First-principles data

Compound	Symmetry	Functional	Resistivity at 300 K [μΩ cm]	measured
BaPtSb	P-6m2, No. 187	r²SCAN	43.0	-
PtZn3	I4/mmm, No. 139	PBEsol with spin–orbit coupling	11.0	-
Heusler Co2MnGa	Fm-3m, No. 225	PBEsol	28.0	resistivity = 130 μΩ cm (L2_1 full Heusler, single crystal, 290 K, electrical transport)
Fe2AlB2	Cmmm	PBEsol	32.0	resistivity = 230 μΩ cm (polycrystal, 295 K)
ZrPd2Si2	I4/mmm	r²SCAN	21.0	-
YNiP	P63/mmc, No. 194	r²SCAN	28.0	-
HoRh2B2C	I4/mmm	r²SCAN	19.0	-
BaZnSn	P63/mmc, No. 194	r²SCAN	76.0	-
LaZnAl2Si	I4mm, No. 107	r²SCAN	25.0	-
SrZnSi	P63/mmc	r²SCAN	74.0	-
YCoGa5	P4/mmm, No. 123	r²SCAN	15.0	-
BaIr2P2	I4/mmm, No. 139	PBEsol with spin–orbit coupling	41.0	-
NaPt3B	P6/mmm	r²SCAN	8.0	-
Co4Pt5	I4/mmm	PBEsol	7.6	-
1T-titanium ditelluride	-	PBEsol with spin–orbit coupling	48.0	resistivity = 439 μΩ cm (single crystal, 295 K)
EuCu4P3	P4/mmm, No. 123	PBEsol	16.0	-
PdTe2	P-3m1	r²SCAN	23.0	resistivity = 23 μΩ cm (single crystal, 295 K, electrical transport)
TiGe	Cmcm, No. 63	r²SCAN	39.0	TiGe (Pnma): resistivity = 152.2 μΩ cm (298 K)
Hf4AlC2S	P-6m2, No. 187	r²SCAN	20.0	-
DyCoC2	Amm2, No. 38	r²SCAN	55.0	-
Ni3In2Sn	P6/mmm, No. 191	r²SCAN	9.3	-
eta2-CuAl	C2/m, No. 12	r²SCAN	4.8	resistivity = 11.4 μΩ cm
Hf4AlAs	I422, No. 97	PBEsol with spin–orbit coupling	33.0	-
LaRh2Sn2	P4/nmm	PBEsol with spin–orbit coupling	48.0	-